Calculated properties

r2SCAN+D3(BJ) gives HfNbSe4 [P2/m] a unit-cell parameter a of 6.196 angstrom, a b-axis lattice constant of 3.600 angstrom, a c-axis lattice parameter of 6.267 angstrom, a density ρ of 6.976 g/cm3, an average nearest-neighbor distance of 2.617 angstrom and a β angle of the conventional unit cell of 90.17 degrees. PBEsol predicts that NiPdSi2 [P21/m] has a unit-cell parameter a of 7.897 angstrom, a b-axis lattice constant of 3.401 angstrom, a c-axis lattice parameter of 7.931 angstrom, a density ρ of 6.927 g/cm3, an average nearest-neighbor distance of 2.331 angstrom and a β angle of the conventional unit cell of 95.11 degrees. PBE predicts that AlGaInP3 [Imm2] (+1% biaxial strain in the (001) plane) has a unit-cell parameter a of 4.030 angstrom, a b-axis lattice constant of 4.036 angstrom, a c-axis lattice parameter of 16.84 angstrom, a density ρ of 3.692 g/cm3, an average nearest-neighbor distance of 2.431 angstrom and a distance from aluminum to the closest atom in its first coordination shell of 2.400 angstrom. r2SCAN gives 19H-carborundum (+3% biaxial strain in the (0001) plane) a unit-cell parameter a of 3.170 angstrom, a c-axis lattice parameter of 47.61 angstrom, a density ρ of 3.054 g/cm3, an average nearest-neighbor distance of 1.895 angstrom, a distance from carbon to the closest atom in its first coordination shell of 1.892 angstrom and a largest C–ligand distance in the first coordination shell of 1.931 angstrom. Experiment gives unstrained SiC (hexagonal or cubic) a density of 3.217 g/cm³. Experiment gives unstrained SiC (α, 19-layer, P3m1) a = 3.073, c = 47.75 Å. PBEsol predicts that ScAlO3 (scandium orthoaluminate) [R3c] has a unit-cell parameter a of 5.067 angstrom, a c-axis lattice parameter of 13.17 angstrom, a density ρ of 4.082 g/cm3, an average nearest-neighbor distance of 1.913 angstrom, a distance from oxygen to the closest atom in its first coordination shell of 1.878 angstrom and a largest O–ligand distance in the first coordination shell of 2.189 angstrom. When ScAlO3 (perovskite, Pnma) is measured, the density is 4.28 g/cm³. PBEsol predicts that LiCaPb2 [F-43m] has a unit-cell parameter a of 7.613 angstrom, a density ρ of 6.947 g/cm3 and an average nearest-neighbor distance of 3.296 angstrom. PBE+D3(BJ) predicts that 1T-platinum(IV) selenide [P-3m1] (-1% biaxial strain in the (0001) plane) has a unit-cell parameter a of 3.734 angstrom, a c-axis lattice parameter of 4.887 angstrom, a density ρ of 9.935 g/cm3, an average nearest-neighbor distance of 2.518 angstrom, a distance from platinum to the closest atom in its first coordination shell of 2.518 angstrom and a largest Pt–ligand distance in the first coordination shell of 2.518 angstrom. Experimentally, unstrained PtSe2 (1T, P-3m1) has a = 3.728, c = 5.081 Å. Experimentally, unstrained PtSe2 (P-3m1) has a density of 9.53 g/cm³. r2SCAN gives A15 IrCr3 a unit-cell parameter a of 4.605 angstrom, a density ρ of 11.84 g/cm3, an average nearest-neighbor distance of 2.371 angstrom, a distance from chromium to the closest atom in its first coordination shell of 2.303 angstrom and a largest Cr–ligand distance in the first coordination shell of 2.820 angstrom. Experimentally, it has a = 4.668 Å (A15). PBEsol predicts that Ti3HfO8 [Cmmm] (-0.75% uniaxial strain along [010]) has a unit-cell parameter a of 6.547 angstrom, a b-axis lattice constant of 6.545 angstrom, a c-axis lattice parameter of 6.040 angstrom, a density ρ of 5.776 g/cm3, an average nearest-neighbor distance of 1.959 angstrom and a distance from titanium to the closest atom in its first coordination shell of 1.941 angstrom. LDA predicts that Al6PAs3Sb2 [Pmm2] has a unit-cell parameter a of 4.089 angstrom, a b-axis lattice constant of 4.089 angstrom, a c-axis lattice parameter of 17.24 angstrom, a density ρ of 3.809 g/cm3, an average nearest-neighbor distance of 2.484 angstrom and a distance from aluminum to the closest atom in its first coordination shell of 2.406 angstrom. PBEsol predicts that NaAlNBr [R3m] (at 1 GPa) has a unit-cell parameter a of 3.813 angstrom, a c-axis lattice parameter of 21.02 angstrom, a density ρ of 2.708 g/cm3, an average nearest-neighbor distance of 2.094 angstrom, a distance from nitrogen to the closest atom in its first coordination shell of 1.691 angstrom and a largest N–ligand distance in the first coordination shell of 1.691 angstrom. PBE predicts that SnSiO4 [C2221] has a unit-cell parameter a of 7.442 angstrom, a b-axis lattice constant of 7.450 angstrom, a c-axis lattice parameter of 7.577 angstrom, a density ρ of 3.333 g/cm3 and an average nearest-neighbor distance of 1.692 angstrom.